crystal & symmetry & case & method & remark & result & experimental value \\
\hline
Hg2Se4Si & I-42m & in the Hg2SiS4 lattice & r2SCAN meta-GGA & - & computed E_g^dir 1.301 eV & - \\
intermetallic HfRhNiZn & I-4m2 & - & DFT-LDA & doubtful: it includes the strain energy of another functional's geometry & E_f -0.6 eV per atom & - \\
iron indium silicide Fe5In2Si & Fmmm & - & HSE06 hybrid DFT & not the ground state & electronic density of states near the Fermi level (within about 0.4 eV) 0.315 states/eV per atom; degree of spin polarisation around E_F -31.59 %; largest on-site spin moment 3.039 Bohr magnetons & - \\
ordered Ge0.25Si0.75 & P-4m2 & - & DFT (PBEsol) & - & VRH shear modulus G 59.23 GPa; Young's modulus E in the Hill approximation 145.0 GPa; elastic constant C11 174.7 GPa; elastic constant C12 30.91 GPa; elastic constant C13 57.71 GPa & - \\
intermetallic ZrTaNb & P3m1 & biaxially strained by -2.4% in the (0001) plane & WC & - & optical reflectance for 589 nm light 57.24 %; refractive index n (λ = 589 nm) 2.596; extinction coefficient at 589 nm 3.369; refractive index n (λ = 193 nm) 0.895; extinction coefficient at 193 nm 2.681 & - \\
intermetallic Ru7Ni & Fm-3m & - & DFT (PBEsol) & - & softest optical mode frequency at q = 0 (negative if unstable) 101.1 cm⁻¹ & - \\
magnesium sodium tin sulfide MgNa2SnS4 & P-42m & in the MgAg2SnS4 lattice & HSE06 hybrid DFT & - & mean nearest-neighbour distance 2.441 Å; mean Na-site bond distance (CN = 4) 2.606 Å & - \\
tin niobium oxide SnNb2O6 & C2/c & -3.6% [100] uniaxial strain & r2SCAN meta-GGA & - & atomic volume 13 Å^3/atom & unstrained SnNb2O6 (C2/c): volume 12.87 Å³/atom (diffraction) \\
intermetallic Cu10AlPt & P-62m & - & r2SCAN meta-GGA & - & electronic density of states near the Fermi level (within about 0.4 eV) 0.341 states/eV per atom & - \\
ordered Sr2AsCl0.5Br0.5 & Cmmm & ordering with P2/m symmetry, 62% of pairs unlike & HSEsol & doubtful: it includes the strain energy of another functional's geometry & relative energy vs. the P2/m ordering with 46% heteroatomic pairs 64.28 meV per atom & - \\
ferroelectric thiourea (CH4N2S) & - & - & HSE06+D3 & - & largest N–ligand distance in the first coordination shell 1.016 Å & - \\
cubic O3SrV & Pm-3m & shear strain of +4.5% between the [110] and [001] directions & PBEsol+DMFT & - & maximum long-time d-shell magnetic moment in the paramagnetic phase 0.411 Bohr magnetons; maximum instantaneous local moment of a d shell 1.577 Bohr magnetons; quasiparticle mass enhancement 1.642 & - \\
intermetallic Co5CuAl4 & P4/mmm & external pressure of 5 GPa & CHGNet 0.3.0 (machine-learned potential) & - & atomic volume 11 Å^3/atom & - \\
AsB2Ga2N3 & P3m1 & external pressure of 4 GPa & DFT-LDA & - & electronic density of states near the Fermi level (within about 0.2 eV) 0.203 states/eV per atom & - \\
Hf2Ir3CuSi4 & P-4m2 & - & PET-OMat-S (machine-learned potential) & - & elastic constant C44 50.65 GPa; VRH Poisson's ratio 0.409; longitudinal acoustic velocity (polycrystalline average) 4.465 km/s; aggregate shear-wave velocity V_S 1.752 km/s; elastic Debye temperature θ_D 237.1 K & - \\
sodium chromium oxide Na3CrO8 & I-42m & - & DFT (PBEsol) & - & atomic volume 11 Å^3/atom & - \\